DFT results

formula, space group, case, method, average volume per atom [Å³/atom], experiment
Ga6As5Sb, Pm, -, GFN1-xTB (tight binding), 24.9, -
tetragonal Bi1 P1 S1 Sr4, I4mm, under 1 GPa, DFT (r2SCAN), 34.5, -
rhombohedral Cu3 K1 S2, R-3m, -, DFT (r2SCAN), 18.1, Cu3 K1 S2 (C2/m): volume 18.23 Å³/atom (diffraction)
triclinic Al1 Ga1 S1 Se1 Te1, P1, "P1-type order, 36% pairs of dissimilar atoms", DFT (r2SCAN), 26.7, -